Simulation summary

WSSe, two-dimensional crystal; HSE06@PBE (remark: doubtful); VBM depth below vacuum: 5.3 eV
monoclinic Ba2LaNbO6 (0 1 0) in C2/m, No. 12, 12.3-Å-thick slab; PW91; VBM depth below vacuum: 5.0 eV
reidite (ZrSiO4), (0 0 1) surface, 13.1-Å-thick slab; HSE06@PBE; VBM depth below vacuum: 8.7 eV
tetragonal AgInSe2 (1 1 0), 8.6-Å-thick slab; DFT-r2SCAN; VBM depth below vacuum: 5.9 eV
cubic NaLiSiH6 (1 1 0) in F-43m, No. 216, 10.0-Å-thick slab; rSCAN; VBM depth below vacuum: 5.1 eV
rhombohedral AgCrS2 (11-20) in R3m, No. 160, 6.9-Å-thick slab; DFT (LDA); VBM depth below vacuum: 4.9 eV
rhombohedral Al2NP (11-20) in R3m, No. 160, 3.4-Å-thick slab; PBE+D3(BJ); VBM depth below vacuum: 6.1 eV
orthorhombic In3Al2As2Sb3 (1 0 0) in Imm2, No. 44, 6.7-Å-thick slab; DFT-r2SCAN; VBM depth below vacuum: 4.9 eV
rhombohedral CdZnS2 (11-20) in R3m, No. 160, 6.0-Å-thick slab; WC; VBM depth below vacuum: 6.0 eV
C in Fd-3m, (111) surface, 14.4 Å film, hydrogen-capped; PBE0@PBE; VBM depth below vacuum: 4.4 eV
monoclinic HfPtS4 in P2/m, No. 10, two-dimensional crystal, thickness of 2 layers; r2SCAN+rVV10 (remark: doubtful: the cells may differ in a second way, such as a distortion that only some of them made, so their differences needn't come from the stated change); VBM depth below vacuum: 6.5 eV
w-BN (11-20) in P63mc, No. 186, 6.4-Å-thick slab; DFT (LDA); VBM depth below vacuum: 6.8 eV
cubic AlN (1 1 0) in F-43m, No. 216, 9.3-Å-thick slab; WC; VBM depth below vacuum: 5.7 eV [measured: AlN (P63mc): ionisation energy = 9.5 eV (air-exposed epitaxial film, unchanged after sputter and anneal, synchrotron ARUPS)]
monoclinic YNbO4 (0 0 1) in P2/c, No. 13, 7.9-Å-thick slab; DFT-r2SCAN; VBM depth below vacuum: 7.5 eV
rhombohedral SnSiGe2 (11-20) in R3m, No. 160, d_slab = 8.2 Å, hydrogen termination; PBE+D3(BJ); VBM depth below vacuum: 4.5 eV
rhombohedral In4NPAs2 (11-20) in R3m, No. 160, 4.1-Å-thick slab; DFT-PBEsol; VBM depth below vacuum: 5.4 eV
trigonal SnSSe in P3m1, No. 156, two-dimensional crystal, thickness of 4 layers; PBE+D3(BJ); VBM depth below vacuum: 6.3 eV
orthorhombic SiGe (1 0 0) in Pmna, No. 53, d_slab = 7.9 Å, hydrogen termination; DFT (LDA); VBM depth below vacuum: 4.7 eV
BaSeO4 in Pnma, (100) surface, 4.6 Å film; LAK; VBM depth below vacuum: 7.4 eV
GeSb2Se4, neutral Se on the Ge site in a sheet, 28-atom host supercell; vdW-DF-C09 (remark: doubtful); VBM depth below vacuum: 4.9 eV
rhombohedral CdGeO3 (11-20) in R-3c, No. 167, 10.6-Å-thick slab; LAK (remark: doubtful: the cells may differ in a second way, such as a distortion that only some of them made, so their differences needn't come from the stated change); VBM depth below vacuum: 6.5 eV
rutile SnO2 in P42/mnm, (001) surface, 6.4 Å film; revTPSS; VBM depth below vacuum: 6.8 eV [measured: SnO2 (rutile, P42/mnm): ionisation energy = 8.5 eV]
trigonal Sn2PbS3 (10-10) in P-3m1, No. 164, 14.5-Å-thick slab; DFT-PBEsol; VBM depth below vacuum: 4.7 eV
tetragonal NaC (1 1 0) in I41/acd, No. 142, 12.0-Å-thick slab; HSE06@PBE; VBM depth below vacuum: 5.9 eV
hexagonal InTe in P-6m2, No. 187, two-dimensional crystal, thickness of 3 layers; DFT-PBEsol; VBM depth below vacuum: 4.9 eV
HfO2, (101) film, about 9 Å thick, with Se for the outermost O; DFT-PBEsol; VBM depth below vacuum: 5.8 eV
LiSbSe2, two-dimensional crystal, biaxially strained in-plane by +1%; TPSS; VBM depth below vacuum: 4.6 eV
low cristobalite (SiO2), (0 0 1) surface, 12.4-Å-thick slab; DFT-PBE; VBM depth below vacuum: 8.1 eV [measured: SiO2 (amorphous): ionisation energy = 9.4 eV]
In3GaP4 in R3m, (11-20) surface, 4.1 Å film; DFT-PBEsol; VBM depth below vacuum: 5.5 eV
Bi3SbTe6, two-dimensional crystal; DFT-r2SCAN; VBM depth below vacuum: 5.4 eV
θ-Al2O3 (1 0 0), 11.6-Å-thick slab; HSE06@PBE; VBM depth below vacuum: 8.3 eV
CaCl2-type CaBr2 (0 0 1) in Pnnm, No. 58, 10.8-Å-thick slab; DFT-HSE06; VBM depth below vacuum: 7.3 eV